{"formula": "rhombohedral Co4Ag3", "sg": "R-3m", "xc": "r2SCAN meta-GGA", "magnetic moment [μB/atom]": 1.08}
{"formula": "monoclinic Li7Mn5O12", "sg": "P2/m", "case": "-3% biaxial strain in the (100) plane, other dimensions held", "xc": "GGA-PBEsol", "near-Fermi-level density of states (DOS, window half-width ≈ 0.4 eV) [states/eV per atom]": 0.250, "spin polarization ratio near the Fermi energy [%]": -99.22, "largest on-site spin moment [Bohr magnetons]": 2.143, "mean in-plane stress (negative in compression) [GPa]": -11.56}
{"formula": "BiO2", "sg": "P42/mnm", "case": "started as rutile", "xc": "rSCAN", "near-Fermi-level density of states (DOS, window half-width ≈ 0.4 eV) [states/eV per atom]": 0.346}
{"formula": "orthorhombic TiPt3Au2", "sg": "Cmmm", "xc": "BEEF-vdW", "near-Fermi-level density of states (DOS, window half-width ≈ 0.2 eV) [states/eV per atom]": 0.507}
{"formula": "MAX-phase Mo2GaC", "xc": "LDA+SOC", "near-Fermi-level density of states (DOS, window half-width ≈ 0.2 eV) [states/eV per atom]": 0.588}
{"formula": "orthorhombic Ru3Ni2GeSi4", "sg": "Amm2", "xc": "GGA-PBEsol", "formation energy per atom [eV per atom]": -0.48}
{"formula": "tetragonal BaCdBiF", "sg": "P4/nmm", "xc": "PET-MAD-S 1.6 (machine-learned potential)", "lowest zone-centre optic mode frequency (negative when imaginary) [cm^-1]": 37.84}
{"formula": "SrTa2O6", "sg": "C2/m", "case": "+0.5% biaxial strain in the (100) plane", "xc": "GGA-PBEsol", "mean atomic volume [Å^3/atom]": 14.7, "experimental value": "unstrained SrTa2O6 (Pnma): volume = 13.12 Å³/atom (diffraction)"}